DFT results

Formula  Space group  System  Method  Remark  Theoretical smallest direct gap [eV]  experimental value
rhombohedral lanthanum aluminum oxide  -  -  PBE0@PBE  -  6.761  band gap 5.6 eV (perovskite)
chalcopyrite silver aluminium telluride  -  +2.25% biaxial strain in the (001) plane, other dimensions held  PBE  -  0.878  unstrained AgAlTe2 (chalcopyrite, I-42d): band gap 2.27 eV (direct)
Cd2SnGeO6  R3  -  HSE06  -  2.770  -
anatase TiO2  I41/amd  at 6 GPa  PBEsol  -  2.435  TiO2 (anatase, I41/amd) at ambient pressure: smallest direct gap 3.5 eV
trigonal Mo2Se3Te  P3m1, No. 156  -2.4% biaxial strain in the (0001) plane  GW (G0W0@LDA)  -  1.447  Mo2Se3Te (alloy, P63/mmc): optical gap 1.42 eV (1 layer, photoluminescence peak)
trigonal CdZnSSe  P3m1, No. 156  +3% biaxial strain in the (11-20) plane  r2SCAN  -  0.947  Cd0.5Zn0.5S0.5Se0.5 (wurtzite, P63mc): band gap 2.45 eV (film, 300 K, optical transmission)
InGaAl2S6  R3  -  PBE0@PBE  -  3.082  -
orthorhombic PbBe4SSe4  Imm2, No. 44  -  PBE+SOC  -  0.953  -
CdI2  -  sheet  HSE06@PBE  -  3.570  -
TlAsF6  R-3  on the lattice of KAsF6  LDA  -  3.171  -
InAlN2  P3m1  -  GW (G0W0@PBE)  -  1.752  Al0.5In0.5N (alloy, wurtzite, P63mc): optical gap 2.56 eV (film, sputtered on sapphire, degenerate n-type 10^20-10^21 cm-3, Burstein-Moss shifted)
monoclinic lanthanum scandium oxide (La5ScO9)  Cm, No. 8  -  r2SCAN  -  4.213  -
monoclinic Mg3CdGe4O8  Pm, No. 6  -  HSE06@PBE  -  2.335  -
monoclinic copper indium aluminum oxide (Cu2InAlO4)  C2/m, No. 12  -  HSEsol  -  2.668  -
SiC  P3m1  -  PBE  -  2.854  SiC (3C, F-43m): smallest direct gap 6.0 eV (298 K)
BaSrHf2O6  Fm-3m  -  PW91  doubtful: the cell's symmetry or starting geometry may have kept it from a lower structure  3.681  -